Computed values

orthorhombic YPt2Ge2 (yttrium platinum germanide) (Cmme) | optB88-vdW | mean density of states in a window of roughly ±0.4 eV centred on EF: 0.509 states/eV per atom
InCrO3 (Pnma) | HISS (remark: not the ground state) | maximum site-projected spin moment: 2.613 μ_B [experimental value: ordered moment = 2.5 μB (for Cr, at 1.5 K, by neutron diffraction, on a polycrystal)]
tetragonal GeSi4C4Sn (I-4) | r2SCAN | calculated maximum gap around the Fermi energy: 1.302 eV | calculated gap between the highest occupied and lowest unoccupied levels: 1.302 eV
tetragonal V3Ti3C5N (P4/mmm), oxygen incorporated on the carbon sublattice (site 3 of 3), 1 in 20 | PBEsol | substitution energy: -3.77 eV